Calculations on beta-trisilicon tetranitride (under an applied pressure of 3 GPa) with GGA-PBEsol yield a lowest optical phonon frequency at Γ (imaginary shown as negative) of 171.6 cm^-1 and a direction-averaged optical dielectric constant of 4.290. In experiments on Si3N4 (P63/m) at ambient pressure, the electronic permittivity is 4.
With PET-MAD-S 1.6 (machine-learned potential), we obtain for TaSbO5 in Pmc21 a lowest optical phonon frequency at Γ (imaginary shown as negative) of 36.10 cm^-1.
With PET-OMat-S+D3(BJ) (machine-learned potential), we obtain for ordered Hf0.75Zr0.25S1.25Se0.75 in Cm a lowest optical phonon frequency at Γ (imaginary shown as negative) of 26.85 cm^-1.
Calculations on Ge3C in R3m with GFN1-xTB (tight binding) yield a lowest optical phonon frequency at Γ (imaginary shown as negative) of 62.86 cm^-1.
Calculations on In2ZnSiO6 in P-6m2 with MACE-MPA-0 (machine-learned potential) yield a lowest optical phonon frequency at Γ (imaginary shown as negative) of 64.38 cm^-1.
With MACE-MPA-0+D3(BJ) (machine-learned potential), we obtain for wurtzite GaAs in P63mc (+1.5% uniaxial strain along [0001], other dimensions held) a lowest optical phonon frequency at Γ (imaginary shown as negative) of 66.27 cm^-1.
Calculations on SnGe2Te3 in I4/mmm with GGA-PBEsol yield a lowest optical phonon frequency at Γ (imaginary shown as negative) of -79.91 cm^-1.
With PET-OMAD-S (machine-learned potential), we obtain for AlGaNAs in P3m1 a lowest optical phonon frequency at Γ (imaginary shown as negative) of 96.93 cm^-1.
Calculations on AuAgTe4 in P2/c (-0.75% uniaxial strain along [010]) with GGA-PBEsol yield a lowest optical phonon frequency at Γ (imaginary shown as negative) of 47.92 cm^-1.
With GFN1-xTB (tight binding), we obtain for alpha-titanium (+0.75% [0001] uniaxial strain) a lowest optical phonon frequency at Γ (imaginary shown as negative) of 149.9 cm^-1.
Calculations on ordered Mg0.5Cd0.5CuO2 in P3m1 with SevenNet-0 (machine-learned potential) yield a lowest optical phonon frequency at Γ (imaginary shown as negative) of 61.89 cm^-1.
Calculations on EuCo3Ag2 in P6/mmm with PET-OMat-S (machine-learned potential) yield a lowest optical phonon frequency at Γ (imaginary shown as negative) of 19.96 cm^-1.
With GGA-PBEsol, we obtain for magnesium germanium nitride in R3m ((0001) plane strained biaxially by -0.8%) a lowest optical phonon frequency at Γ (imaginary shown as negative) of 147.4 cm^-1.
Calculations on 4H-carborundum in P63mc (under biaxial strain of -2.4% in the (0001) plane, other dimensions fixed) with GGA-PBEsol yield a lowest optical phonon frequency at Γ (imaginary shown as negative) of 187.4 cm^-1 and a direction-averaged optical dielectric constant of 7.120. Measurements on unstrained SiC (4H, P63mc) find an electronic permittivity of 6.78 (along c).
Calculations on Sn3P4 in P63/m with PET-OMAD-S (machine-learned potential) yield a lowest optical phonon frequency at Γ (imaginary shown as negative) of -107.0 cm^-1.
Calculations on PdPtRuMn in Pmmm with MACE-MPA-0 (machine-learned potential) (remark: not the ground state) yield a lowest optical phonon frequency at Γ (imaginary shown as negative) of 105.5 cm^-1.
With vdW-DF-cx, we obtain for cubic tungstia (-1.5% [001] uniaxial strain) a lowest optical phonon frequency at Γ (imaginary shown as negative) of -280.4 cm^-1.
Calculations on hafnium(IV) silicate in Cmmm with PET-OMAD-S (machine-learned potential) yield a lowest optical phonon frequency at Γ (imaginary shown as negative) of 141.1 cm^-1.
Calculations on hcp iridium in P63/mmc (under an applied pressure of 15 GPa) with MEAM (force field) yield a lowest optical phonon frequency at Γ (imaginary shown as negative) of 151.3 cm^-1.
Calculations on KLaHf2O6 in Amm2 with SevenNet-l3i5 (machine-learned potential) yield a lowest optical phonon frequency at Γ (imaginary shown as negative) of -27.45 cm^-1.
Calculations on SnTi2CaO6 in Fm-3m with GGA-PBEsol yield a lowest optical phonon frequency at Γ (imaginary shown as negative) of -178.5 cm^-1.
With MACE-MPA-0+D3(BJ) (machine-learned potential), we obtain for ordered Mg0.2Zn0.8O in R3m a lowest optical phonon frequency at Γ (imaginary shown as negative) of 57.43 cm^-1.
With PET-OMat-S (machine-learned potential), we obtain for Ni3Pt2Fe5 in P4/mmm a lowest optical phonon frequency at Γ (imaginary shown as negative) of 57.52 cm^-1.
With GFN1-xTB (tight binding), we obtain for Si5Ge3 in P-43m a lowest optical phonon frequency at Γ (imaginary shown as negative) of 79.13 cm^-1.